DFT results

r²SCAN run on tetragonal Tl₂CdSiS₄ (I4̄2m, tetragonal) finished: bulk modulus K = 32 GPa
r²SCAN run on cubic gadolinium tin oxide (Gd₂Sn₂O₇) (Fd3̄m, cubic), (110) face finished: surface energy = 2.04 J m-2
HSE run on CdIn2SiP4 (I-4) finished: calculated VBM–CBM gap = 1.70 eV
a search for surface states (r2SCAN) run on orthorhombic BeSi₄O₉ (Ccc2, orthorhombic) finished: calculated total in-gap energy width of surface states = 0.51 eV, calculated intrusion of filled surface bands into the bulk gap = 0.37 eV, calculated extension of empty surface states into the gap from the conduction band edge = 0.14 eV
HSE run on rhombohedral barium nickel oxide (BaNi₄O₈) (R3̄m, rhombohedral) finished: atomic volume = 13.5 Å³ per atom
an estimate of Ce³⁺'s light (PBEsol ΔSCF and a learned potential's force constants, scaled to measurement) run on tetragonal CaZn(CO₃)₂ (P4̄, tetragonal) finished: predicted energy of the 5d–4f luminescence of Ce³⁺ = 3.47 eV
r²SCAN run on (112̄0) rhombohedral BiIn₃(BO₃)₄ surface (R3̄c, rhombohedral) finished: surface energy = 1.33 J m-2
r2SCAN+rVV10 run on rhombohedral zinc indium sulfide (Zn₂InS₄) (R3̄m, rhombohedral) finished: net spin moment = 0.00 μ_B/atom
r2SCANh run on Ag7HgMnGa7O8S8 (P1) (remark: the magnetic order is undecided) finished: net spin moment = 0.16 μ_B/atom
r²SCAN run on orthorhombic cobalt nitride (Co₂N) (Pnnm, orthorhombic) finished: bulk modulus K = 197 GPa
a learned potential, on a structure that the potential relaxed and DFT didn't run on cubic nickel boride (Ni₂B) (Fm3̄m, cubic) finished: V_MLIP (MLIP-relaxed geometry, not DFT-relaxed) = 9.37 Å³ per atom, E_f (MLIP energy and geometry, not DFT-relaxed) = -0.209 eV atom⁻¹, ΔE_MLIP vs. competing phases (MLIP-relaxed, not DFT-relaxed) = 77 meV atom⁻¹ [experiment: Ni2B (I4/mcm): volume 8.82 Å³/atom (diffraction); Ni2B (tetragonal, I4/mcm): formation enthalpy -63.8 kJ/mol (298 K)]
r²SCAN run on Heusler Ru2MnSi (Fm-3m) finished: modulus of elasticity in shear = 144 GPa, Young's modulus (Y) = 365 GPa
HSE run on monoclinic terbium sulfide (TbS₂) (P2₁/c, monoclinic) (remark: 4f levels left out) finished: calculated minimum direct energy gap = 1.86 eV, calculated electronic band gap E_g with SOC included = 1.03 eV
r2SCAN+D4 run on orthorhombic SbAsSeS₂ (Pnma, orthorhombic) finished: calculated minimum direct energy gap = 1.00 eV
r²SCAN run on (101̄) β-Li₃TaO₄ surface (C2/c, monoclinic) finished: surface energy = 0.90 J m-2
r²SCAN run on monoclinic yttrium aluminum oxide (YAlO₃) (C2/c, monoclinic) finished: static dielectric constant ε_0 = 24.8 [experiment: YAlO3 (phase not stated): static permittivity 16 (77 K, at 10 GHz)]
PET-MAD run on tetragonal cerium indium oxide (Ce₇In₃O₂) (I4/mmm, tetragonal), (001) face finished: adsorption energy of intact N₂ from a machine-learned potential, with geometries optimized by the same potential = -1.17 eV
r²SCAN run on tetragonal NaSr₄SiS₄ (I4̄, tetragonal), neutral vacant S site, in the sulfur-rich limit finished: energy of formation = 5.14 eV
r²SCAN run on rhombohedral Zn-Al compound ZnAl (R3̄m, rhombohedral) finished: modulus of elasticity in shear = 34 GPa, Young's modulus (Y) = 90 GPa
the study of a defect (r2SCAN, against HSE06's band edges) run on monoclinic Ga₂Al₈As₅P₅ (C2, monoclinic), Si-on-P substitution finished: energy of formation of the defect with the Fermi energy at the gap centre, in the growth limit that favours it = 1.18 eV
GGA-PBEsol run on (112̄2) hexagonal La-Ni-Ir compound LaNi₂Ir₃ surface (P6/mmm, hexagonal), non-spin-polarized finished: surface energy = 2.45 J m-2
r²SCAN run on orthorhombic CsTa₁₄W₂Si₁₆N₄₀ (Amm2, orthorhombic) (remark: the magnetic order is undecided) finished: net spin moment = 0.03 μ_B/atom
r²SCAN run on cubic U-Mo compound UMo₂₆ (Im3̄m, cubic) finished: heat of formation = 0.04 eV atom⁻¹
r²SCAN run on BaLaCuS3 (Pnma), (012) surface finished: surface energy = 0.60 J m-2
r2SCAN+rVV10 run on triclinic GaVO₃(OH)₂ (P1̄, triclinic) finished: density = 3.52 g/cm³, formation energy ΔE_cp relative to the most competing phases = 49 meV atom⁻¹, atomization energy per atom = 4.89 eV atom⁻¹
HSE run on monoclinic sodium tantalum tungsten selenide (Na₈Ta₂WSe₁₂) (Cc, monoclinic) finished: calculated VBM–CBM gap = 1.90 eV
r2SCAN+rVV10 run on cubic thallium tantalum telluride (Tl₃TaTe₄) (I4̄3m, cubic) finished: atomic volume = 35.6 Å³ per atom
r2SCAN+U run on tetragonal palladium titanium oxide (PdTi₂O₆) (P4₂/mnm, tetragonal) finished: density = 5.22 g/cm³, formation energy ΔE_cp relative to the most competing phases = 27 meV atom⁻¹
r²SCAN run on (013) orthorhombic Mo-Ni-Pd compound MoNiPd surface (Pmmn, orthorhombic), non-spin-polarized finished: WF = 4.78 eV
r²SCAN run on Ta8CoSiSb4H2 (I422), face: (0 0 1) (remark: with most of the surface rearranged) finished: weighted surface energy of the Wulff shape = 1.00 J m-2, equilibrium morphology flatness = 1, particle elongation (Gibbs–Wulff construction) = 1.03, sphericity of the Wulff shape = 0.97, E_f of a 5 nm nanoparticle = 0.180 eV atom⁻¹, proportion of the equilibrium crystal habit covered by {001} faces = 6 %
r2SCAN+rVV10 run on SrNiBN (P4/nmm) finished: net spin moment = 0.00 μ_B/atom
the study of adsorption in HSE06+D4 (starting from r2SCAN's structures) run on Co7NiSi16 (Fm-3m), (111) surface (remark: on one of two sides that nearly tie) finished: HSE06+D4 adsorption energy of hydrogen = -0.69 eV, HSE06+D4 adsorption energy of sulfur = -1.37 eV, ΔE_H* − ΔE_S* at the HSE06-D4 level = 0.68 eV